First-principles data

With LDA (VWN), we obtain for orthorhombic lead sulphide [Immm] (at the lattice parameters of SnS) a calculated energy band gap of 0.00 eV. Measurements on unstrained PbS (Fm-3m) find a band gap of 0.41 eV (direct).
Calculations on an atomically thin sheet of gallium monosulfide with r²SCAN yield a calculated lowest direct bandgap of 2.996 eV.
Calculations on trigonal Hg₄S₂SeTe [P3m1] with PET-OMat-S (machine-learned potential) (remark: without LO-TO splitting) yield a highest optical phonon frequency at Γ of 246 cm^-1.
With GGA-PBEsol, we obtain for rhombohedral Hf₂TiNbN₄ [R3m] (+2% (0001) biaxial strain) an a of 3.170 angstrom, a lattice parameter c of 29.90 angstrom, a ρ_calc of 10.60 g cm⁻³, a mean nearest-neighbour distance of 2.198 angstrom, a d_min(Nb–first shell) of 2.209 angstrom and a longest Nb–neighbour distance in the first coordination sphere of 2.232 angstrom.
With SevenNet-0 (machine-learned potential), we obtain for Ba2TaSnO6 [P4/mmm] a single-crystal elastic constant C44 of 59.84 GPa.
With GGA-PBE, we obtain for trigonal AuIn₂Sb₂ [P3̄m1] (external pressure of 2 GPa) a near-Fermi-level density of states (DOS, window half-width ≈ 0.2 eV) of 0.541 states/eV per atom.
With r²SCAN, we obtain for orthorhombic Li₂Mn₂Si₂O₇ [Ama2] a largest atomic spin magnetic moment of 4.570 μB.
With PW91, we obtain for monoclinic HfTiGe₂O₈ [Pm] (uniaxial strain ∥ [010]: +2.4%) (remark: doubtful) an electron band mass of 5.36 mₑ.
With PBE+U, we obtain for Cd2MnO3 [Immm] a formation energy from the elements of -1.55 eV per atom.
Calculations on rock-salt hafnium monocarbide (-1% (001) biaxial strain) with GGA-PBEsol yield a mean atomic volume of 12.0 A^3/atom.
Calculations on orthorhombic SiSn [Pmma] (-3% uniaxial deformation along [010], cell otherwise fixed) with GFN1-xTB (tight binding) (remark: without LO-TO splitting) yield a highest optical phonon frequency at Γ of 484 cm^-1.
Calculations on hexagonal BaZnCO₃F₂ [P6₃/m] (-3% (101̄0) biaxial strain) with PET-OMat-S (machine-learned potential) yield a mean atomic volume of 12.8 A^3/atom. When unstrained BaZnCO3F2 (P63/m) is measured, the volume is 12.56 Å³/atom (diffraction).